First-principles data

| Crystal | Space group | System | expt. | Method | Remark | Result |
|---|---|---|---|---|---|---|
| PdNi3Si4 | Pm | - | - | r2SCAN | - | formation enthalpy -0.5 eV/atom |
| Ge3N2O3 | Cmc21 | - | - | MACE-MPA-0 (machine-learned potential) | - | Hill shear modulus 68.09 GPa; Young's modulus E in the Hill approximation 176.7 GPa |
| Y2O3 | P21/m | +0.75% biaxial strain in the (010) plane | - | PBEsol | - | directionally averaged hole effective mass (harmonic mean) 1.181 m_0; E_strain 1.506 meV atom⁻¹; average in-plane stress (σxx + σyy)/2 (tensile > 0) 2.509 GPa |
| rubidium tantalate | Amm2 | - | - | PBE | - | wavenumber of the lowest-lying optical phonon at the Brillouin zone centre (negative if imaginary) 59.39 cm^-1; orientationally averaged electronic relative permittivity εr,∞ 5.122; directionally averaged long-wavelength refractive index 2.263 |
| Ag2CuSn | P21/m | - | - | PBEsol | - | theoretical Eg 0.0 eV |
| Ga2MnSi | Fm-3m | - | - | PET-OMat-S (machine-learned potential) | not the ground state; without LO-TO splitting | maximum zone-center phonon frequency (no LO-TO splitting) 159 cm^-1 |
| ordered PbS0.9Se0.1 | C2/m | +1.5% uniaxial strain along [001] | - | PET-OMAD-S (machine-learned potential) | - | cell volume per atom 26 Å³/atom |
| ordered InP0.25As0.75 | Pmm2 | +3.6% biaxial strain in the (001) plane, other dimensions held | - | PBE | without LO-TO splitting | maximum zone-center phonon frequency (no LO-TO splitting) 261 cm^-1 |
| PtNi2 | P-3m1 | - | - | r2SCAN | - | electronic density of states near the Fermi level (within about 0.2 eV) 1.148 states/eV per atom; average vF 3.395 10⁵ m/s; spin polarization around the Fermi energy -72.95 %; largest local spin magnetic moment μ_spin 0.831 μ_B |
| Y2ScAlO6 | P4/mmm | on the lattice of La2ScAlO6 | - | r2SCAN | - | mean NN distance 2.070 Å; average nearest-neighbor distance at the 12-coordinate Y site 2.775 Å |
| CuAu-I ordered In0.5Ga0.5As | P-4m2 | - | - | r²SCAN+rVV10+SOC | - | cell volume per atom 25 Å³/atom |
| Hf4C3N | Pm-3m | - | - | PBEsol | - | formation enthalpy -1.3 eV/atom |
| ordered In0.75Ga0.25N | C2/m | - | - | PBEsol | - | unit cell dimension a 10.18 Å; b lattice parameter 4.583 Å; unit cell dimension c 9.078 Å; crystal density 8.251 g/cm^3; mean NN distance 2.193 Å; β angle of the conventional unit cell 116.6 ° |
| LiZn | Pm-3m | - | - | PBEsol | - | electronic density of states near the Fermi level (within about 0.2 eV) 0.305 states/eV per atom; average vF 11.08 10⁵ m/s; Hill shear modulus 20.53 GPa; Young's modulus E in the Hill approximation 52.54 GPa; Poisson's ratio (Hill) 0.279; C11 45.73 GPa |
| 4H-silicon carbide | - | +2.4% biaxial strain in the (0001) plane | - | r2SCAN | - | E_strain 21.80 meV atom⁻¹; average in-plane stress (σxx + σyy)/2 (tensile > 0) 13.42 GPa |
| ordered Mg0.25Zn0.75O | Amm2 | -2.4% biaxial strain in the (010) plane | Mg0.25Zn0.75O (alloy, P63mc): band gap 3.83 eV (film, optical absorption) | PBEsol | - | theoretical Eg 1.2 eV |
| BiPd | Cmc21 | - | volume 20.90 Å³/atom (diffraction) | SevenNet-0 (machine-learned potential) | - | cell volume per atom 22 Å³/atom |
| SiO2 | Cc | at 4 GPa | SiO2 (amorphous): electron mass 0.5 m_e (film, tunnelling effective mass, thermally grown thin oxide, Fowler-Nordheim tunnelling) | PBEsol | - | effective mass of electrons 0.51 m_0 |
| SrFeCO2 | P4/mmm | - | - | PBE | - | unit cell dimension a 4.055 Å; unit cell dimension c 3.661 Å; crystal density 5.171 g/cm^3; mean NN distance 2.090 Å |
| TiSiCSn | Pmm2 | - | - | rev-vdW-DF2 | - | electronic density of states near the Fermi level (within about 0.2 eV) 0.734 states/eV per atom; average vF 2.410 10⁵ m/s; spin polarization around the Fermi energy 5.85 %; largest local spin magnetic moment μ_spin 0.684 μ_B |
| PbFe2SnO6 | R3 | -2.4% uniaxial strain along [0001], other dimensions held | - | PBEsol | - | largest local spin magnetic moment μ_spin 3.640 μ_B; E_strain 4.416 meV atom⁻¹; σ (uniaxial, tension positive) -4.586 GPa |
| ZrGe2SiO8 | Cmmm | +1.6% biaxial strain in the (001) plane, other dimensions held | - | GLLB-SC | - | theoretical min. direct gap 4.113 eV |
| Sc3GaAl2N6 | Amm2 | +1.2% biaxial strain in the (100) plane | - | r2SCAN | - | longest Sc bond length in the first coordination shell 2.237 Å; perpendicular strain ε⊥ along the (100) normal -0.884 % |
| ThCr2Si2-type LaCo2P2 | - | - | - | PBEsol | - | electronic density of states near the Fermi level (within about 0.2 eV) 0.847 states/eV per atom |
| RbCo2F7 | Cmmm | - | - | PBE+U | - | cell volume per atom 13 Å³/atom |
| ordered In0.5Al1.5O3 | R3 | +0.8% biaxial strain in the (0001) plane | - | PBEsol | - | effective mass of electrons 0.35 m_0 |
| HfW2CN2 | P3m1 | at 2 GPa | - | PET-MAD-S 1.6 (machine-learned potential) | - | cell volume per atom 13 Å³/atom |
| HfNb | P21/m | on the lattice of TaNb | unstrained HfNb (phase not stated): band gap 0 eV (a metal, no gap) | PBE | - | theoretical Eg 0.0 eV |
| Mo3Mn3IrPt | Pm | - | - | r2SCAN | - | electronic density of states near the Fermi level (within about 0.2 eV) 1.108 states/eV per atom |
| MgHf2O5 | Cmcm | at 5 GPa | - | mBJ | - | theoretical Eg 6.6 eV |
| LiBiSn2O6 | R3 | - | - | PBEsol | - | directionally averaged hole effective mass (harmonic mean) 1.676 m_0 |
| BiSbTe3 | - | 2D sheet | - | r2SCAN | - | CBM depth below vacuum 4.4 eV |